DFT results

Within MACE-MPA-0 (machine-learned potential), orthorhombic MgPb2Sn2S5 (space group Imm2) is found to have a volume of 24.6 Å³/atom.

tetragonal Ag2CuAl (space group P4mm) was studied in r²SCAN+rVV10, where its volume equals 15.0 Å³/atom.

rhombohedral ordered Mg0.4Cd0.4Hg0.2Te (space group R3m) was studied in r2SCAN, where its volume equals 34.7 Å³/atom.

Within LDA, BaMg2SbBi (space group Cm) is found to have a volume of 31.7 Å³/atom.

Within r²SCAN+D3(BJ), monoclinic H2HgF4 (space group C2/m) (pressure: 3 GPa) is found to have a volume of 10.4 Å³/atom.

Within r2SCAN, orthorhombic Mn2InGa2 (space group Cmmm) (remark: not the ground state; doubtful) is found to have a volume of 16.9 Å³/atom.

Within r²SCAN+SOC, Nb4V3Mo2 (space group P-3m1) is found to have a volume of 15.9 Å³/atom.

triclinic Mg2PbSiPAs3 (space group P1) was studied in r²SCAN+rVV10, where its volume equals 25.3 Å³/atom.

cubic TaRuNi4 (space group F-43m) was studied in r2SCAN (remark: doubtful), where its volume equals 12.0 Å³/atom.

orthorhombic ordered Mg0.2Cd0.2Zn0.6Se (space group Imm2) was studied in r2SCAN, where its volume equals 24.6 Å³/atom.

Within LDA, monoclinic Pd2InF8 (space group C2/m) (+0.5% [010] uniaxial strain) is found to have a volume of 12.4 Å³/atom.

L12 TiPt3 was studied in LAK, where its volume equals 15.6 Å³/atom. When it is measured, the volume is 14.80 Å³/atom (diffraction).

Within r2SCAN, Mg4Bi2AsPO12 (space group Amm2) is found to have a volume of 12.7 Å³/atom.

Within PBEsol, CdZn5STe5 (space group Cm) is found to have a volume of 27.3 Å³/atom.

Within r2SCAN, Hf2Ir2BiSb (space group P-4m2) is found to have a volume of 21.4 Å³/atom.

Within PET-OMat-S (machine-learned potential), tetragonal Sc3CoIn2 (space group P4/mmm) (biaxially strained by -1.2% in the (110) plane) is found to have a volume of 19.8 Å³/atom.

Within PBEsol, tetragonal TiMo5Si4 (space group P4/mmm) is found to have a volume of 14.1 Å³/atom.

rhombohedral K4CdAs2 (space group R-3m) was studied in PET-MAD-S 1.6 (machine-learned potential), where its volume equals 38.4 Å³/atom. Experiment gives it a volume of 38.42 Å³/atom (diffraction).

Within r2SCAN, InAl2P3 (space group I-4m2) (at 6 GPa) is found to have a volume of 20.7 Å³/atom.

monoclinic NaAuS3 (space group C2/c) was studied in PBEsol, where its volume equals 22.9 Å³/atom.

Within r2SCAN, rhombohedral silver niobate (space group R-3c) is found to have a volume of 12.1 Å³/atom. When AgNbO3 (Pbcm) is measured, the volume is 12.15 Å³/atom (292 K, diffraction).

Within PET-MAD-S 1.6 (machine-learned potential), monoclinic InGaAl2N3As (space group Pm) is found to have a volume of 14.2 Å³/atom.

Within rVV10, AgAuBr2Cl2 (space group P-1) (-4.5% biaxial strain in the (001) plane) is found to have a volume of 25.3 Å³/atom.

tetragonal Hf3ZrCN3 (space group I4mm) was studied in PET-OMat-S (machine-learned potential), where its volume equals 12.0 Å³/atom.

La6MnZnN2 (space group I4/mmm) was studied in LDA, where its volume equals 22.2 Å³/atom.

Within SevenNet-l3i5 (machine-learned potential), orthorhombic Ag2CdSnS2Se2 (space group Fmm2) is found to have a volume of 27.1 Å³/atom.

L10 PtMn (-1.6% [001] uniaxial strain) was studied in HSE06, where its volume equals 15.2 Å³/atom. Experiment gives unstrained PtMn (P4/mmm) a volume of 13.79 Å³/atom (diffraction).

Within rigid-ion Morse (force field), orthorhombic SZO (space group Pnma) (biaxially strained by +2% in the (001) plane) is found to have a volume of 14.4 Å³/atom. In the lab, unstrained SrZrO3 (Pnma) shows a volume of 13.79 Å³/atom (diffraction).

monoclinic CsLiHfBr4Cl2 (space group C2) was studied in AM05, where its volume equals 36.4 Å³/atom.

Within r²SCAN+D3(BJ), Ba3Ga2WO9 (space group P-3m1) is found to have a volume of 12.8 Å³/atom.

Within r²SCAN+rVV10, triclinic Cu3AgIn2 (space group P1) is found to have a volume of 15.8 Å³/atom.

Within r²SCAN+D4, triclinic Mg5ZnS2Se2Te2 (space group P1) is found to have a volume of 26.3 Å³/atom.